Simulation summary

When ordered In0.75Al0.25As0.75Sb0.25 in R3m is calculated with PET-OMat-S (machine-learned potential), the bulk modulus is 47 GPa.
When Nb1 S8 W3 in P-6m2 is calculated with GFN1-xTB (tight binding), the bulk modulus is 60 GPa.
We ran PBE on ordered Ge0.2Si0.8C in P3m1 and found that its bulk modulus is 205 GPa.
We ran PBEsol on Bi1 Na1 O6 Zr2 in R3 and found that its bulk modulus is 115 GPa.
We ran GFN1-xTB (tight binding) on Ti in Fm-3m and found that its bulk modulus is 155 GPa. Experimentally, Ti (P63/mmc) has a bulk modulus of 106.4 GPa (polycrystal, 293 K, resonant ultrasound spectroscopy).
When CuPt-ordered GaAlAs2 in R3m is calculated with PBE, the bulk modulus is 64 GPa.
When face-centered cubic magnesium metal is calculated with r²SCAN, the bulk modulus is 40 GPa. Experiment gives Mg (P63/mmc) a bulk modulus of 35.7 GPa.
When Bi1 La1 Li2 S4 in C2/m is calculated with PET-MAD-S 1.6+D3(BJ) (machine-learned potential), the bulk modulus is 46 GPa.